When C1 N4 Nb3 Ta2 [I4/mmm] is calculated with PET-OMat-S (machine-learned potential), the lowest optical phonon at the zone centre (negative if imaginary) is 58.14 cm⁻¹.
When a neutral Al vacancy in AlN [F-43m] (54-atom cell) is calculated with LDA, the net spin moment of the cell is 3 μB and the largest spin moment on one atom is 0.614 μB.
We ran HSE06@PBE on a 2D slab of Ga1 S1 [R-3m] (3 monolayers) and found that its theoretical smallest direct gap is 2.635 eV. When Ga1 S1 (3-layer polytype, R-3m) is measured, the band gap is 2.55 eV (film, room-temperature photoluminescence).
When the (11-20) surface of Ga2Al3As4Sb [R3m] (8.1 Å film) is calculated with PBEsol, the surface energy is 0.68 J/m².